Computed values

Y3Zn2In3 [P-62m] / WC / mean density of states in a window of roughly ±0.2 eV centred on EF 0.612 states/eV per atom
TaSc2C2 [C2/c] / HSE06 hybrid DFT / mean density of states in a window of roughly ±0.2 eV centred on EF 0.266 states/eV per atom / arithmetic mean of the Voigt and Reuss shear moduli 120.1 GPa / E_Hill 285.7 GPa / Poisson's ratio (Voigt–Reuss–Hill average) 0.190 / aggregate compressional wave velocity VP 6.805 km s⁻¹ / S-wave velocity of the polycrystalline material 4.210 km s⁻¹
Al2SbAsS6Se2 [P1] / TASK / electron effective mass 0.96 m_0
CaBaAsH [P6_3mc] / MACE-MPA-0 (machine-learned potential) / bulk elastic modulus 32 GPa
Ni5Co2Ru5 [C2/m] / HSE06 hybrid DFT / mean density of states in a window of roughly ±0.4 eV centred on EF 0.504 states/eV per atom / spin polarization P close to the Fermi level -8.68 % / largest on-site spin moment 2.176 μ_B
PbF4 [I-43m], P = 2 GPa / rev-vdW-DF2 / theoretical energy gap 0.00 eV
In2BaO4 [I4/mmm] / PBEsol+D3(BJ) / V/N 14.6 Å³/atom; vs experiment: In2BaO4 (P21/c): volume = 14.68 Å³/atom (diffraction)
Zn4LaBa3 [P4/mmm] / PET-OMat-S (machine-learned potential) / C44 18.95 GPa / Poisson's ratio (Voigt–Reuss–Hill average) 0.219 / aggregate compressional wave velocity VP 3.026 km s⁻¹ / S-wave velocity of the polycrystalline material 1.816 km s⁻¹ / elastic Debye temperature θD 187.3 K
Ru3Si [Fm-3m] / r2SCAN meta-GGA / mean density of states in a window of roughly ±0.2 eV centred on EF 0.896 states/eV per atom / average Fermi velocity 2.699 10⁵ m/s / spin polarization P close to the Fermi level 29.88 % / largest on-site spin moment 1.752 μ_B
Pd2La8Se2S3O [C2/m], P = 3 GPa / r2SCAN meta-GGA / unit cell dimension a 14.36 Å / lattice constant b 8.122 Å / lattice parameter c 8.314 Å / mass per unit volume 6.627 g/cm³ / ⟨dNN⟩ 2.837 Å / shortest Se nearest-neighbour distance 2.967 Å
GeBi2Te4 [I-4m2] / PET-OMAD-S (machine-learned potential) (remark: without LO-TO splitting) / highest phonon wavenumber at q = 0 (without LO–TO splitting) 109 cm^-1; vs experiment: GeBi2Te4 (R-3m): highest zone-centre phonon = 159.8 cm⁻¹ (single crystal, 4 K, Raman scattering)
KIrTe2 [P-3m1] / DFT (PBEsol) (remark: doubtful) / harmonic mean of the directional hole effective masses 1.337 m_0
ZrTi2Si2 [P4/mbm], -1% uniaxial strain along [001] / r2SCAN meta-GGA / unit cell dimension a 6.951 Å / lattice parameter c 3.357 Å / mass per unit volume 4.979 g/cm³ / ⟨dNN⟩ 2.566 Å / shortest Zr nearest-neighbour distance 2.758 Å / longest center-to-vertex distance in the Zr coordination polyhedron 3.357 Å
Ca6Si2NF [Fm-3m] / WC / formation energy from the elements -1.31 eV/atom
C7H4F2Se [P2_1/m], P = 1 GPa / r2SCAN+D3(BJ) (remark: doubtful: the cell isn't fully relaxed) / harmonic mean of the directional hole effective masses 0.691 m_0
Hf5C4O [Immm] / DFT (PBEsol) / theoretical energy gap 0.00 eV